Calculated properties

* AsClSe in C2/m: optB88-vdW atomic volume 25.1 Å³ per atom
* HfZrZnIn in I4/mmm, at 5 GPa: DFT (r2SCAN) atomic volume 19.0 Å³ per atom
* LaNi3Cu2 in P6/mmm: hybrid DFT (HSE06) atomic volume 14.7 Å³ per atom
* NiAu2Zn in P4mm: DFT-PBEsol atomic volume 14.3 Å³ per atom
* Ag3PdTa2 in Pm: DFT (r2SCAN) atomic volume 16.7 Å³ per atom
* Ru2Si in Fm-3m: optB88-vdW atomic volume 15.0 Å³ per atom
* BiPSc2 in P6_3/mmc, (11-20) in-plane biaxial strain of +1%: HISS atomic volume 22.8 Å³ per atom
* Cd2Al3InO8 in R-3m: DFT (r2SCAN) atomic volume 11.2 Å³ per atom
* Co2Al2Si in P-3m1, +2% uniaxial strain along [0001]: HISS atomic volume 12.4 Å³ per atom
* 3R-niobium disulfide in R3m, (0001) in-plane biaxial strain of +0.5%: optB88-vdW atomic volume 20.0 Å³ per atom
* B2C2Y in I4/mcm: rev-vdW-DF2 atomic volume 10.1 Å³ per atom
* rhombohedral barium titanate: PET-OMAD-S (machine-learned potential) atomic volume 12.8 Å³ per atom; vs lab value: volume 12.84 Å³/atom (diffraction)